Computed values

Eu2Ru3Ge2Si3 (Ibam)
functional: PBE+U
formation energy per atom: -0.52 eV per atom

Ga5P4As (R3m), at 1 GPa
functional: DFT (PBEsol)
calculated energy band gap: 1.24 eV
expt.: GaP0.8As0.2 (alloy, F-43m) at ambient pressure: band gap = 2.06 eV (polycrystal, indirect, photovoltaic and luminescence)

Cu2S (P43212), +1% uniaxial strain along [110]
functional: DFT (r2SCAN)
me*: 0.28 m_0

yttrium indium nitride Y2InN3 (Immm, no. 71)
functional: DFT (PBEsol)
me*: 0.37 m_0

lithium aluminum sulfide LiAlS2 (R-3m, no. 166)
functional: PET-OMat-S (machine-learned potential)
formation energy per atom: -1.23 eV per atom

wurtzite BP (P6_3mc, no. 186), +1% biaxial strain in the (0001) plane
functional: DFT (PBE)
(0001) out-of-plane strain: -0.097 %

In6CS (P-6m2, no. 187)
functional: DFT (PBE)
formation energy per atom: 0.45 eV per atom

rutile-type SiO2, +2.4% uniaxial strain along [110]
functional: GW (G0W0@PBE)
calculated Eg^dir: 7.536 eV
expt.: unstrained SiO2 (P42/mnm): optical gap = 8.75 eV (single crystal, 290 K, optical absorption threshold)